compound	space group	case	theory	remark	atomic volume [Å3/atom]	measured
rock-salt cadmium sulphide	-	-	GGA-PBEsol	-	19.6	CdS (F-43m): volume = 24.81 Å³/atom (diffraction)
InGa2Al3Sb6	R3	-	r²SCAN	-	30.2	-
CoFe2B2	#71	pressurized to 10 GPa	SevenNet-0 (machine-learned potential)	-	8.4	-
La2Cu2O5	Pbam	-0.8% biaxial strain in the (100) plane	r²SCAN	-	12.3	unstrained La2Cu2O5 (Pbam): volume = 12.52 Å³/atom (296 K, diffraction)
COTe	#160	[11-20] axis strained uniaxially by +2%	vdW-DF-cx	-	28.1	-
PtRh5TaTi	#25	-	MS-B86bl	-	14.3	-
C8H10N2O6	P1	-2.4% uniaxial strain along [100]	rVV10	doubtful: the cell isn't fully relaxed	9.0	unstrained C8H10N2O6 (P1): volume = 9.63 Å³/atom (293 K, diffraction)
Ni9AuSn2	P4/mmm	-	PET-OMat-S (machine-learned potential)	-	12.8	-
rorisite (CaFCl)	#129	(001) in-plane biaxial strain of -1.2%	GGA-PBEsol	-	16.6	unstrained CaFCl (P4/nmm): volume = 17.23 Å³/atom (diffraction)
osmium(VIII) oxide (OsO4)	#121	-	LDA+U	-	13.7	OsO4 (C2): volume = 16.43 Å³/atom (diffraction)
Zr3Mg5	#139	(001) in-plane biaxial strain of -4.5%	MACE-MPA-0 (machine-learned potential)	-	21.3	-
tetragonal strontium stannate	-	pressurized to 3 GPa	DFT-LDA	-	12.8	SrSnO3 (Pnma) at ambient pressure: volume = 13.07 Å³/atom (diffraction)
MnGa4CuSe8	#160	(0001) in-plane biaxial strain of +4.5%	r²SCAN	-	22.9	-
BaZn2Bi2	I4/mmm	-	GGA-PBEsol	-	27.4	-
Pb4SnSe2Te3	R3m	at 1 GPa	MACE-MPA-0 (machine-learned potential)	-	32.0	-
Pt2Ta3ZrGe4	#8	[001] axis strained uniaxially by +1%	r²SCAN	-	16.9	-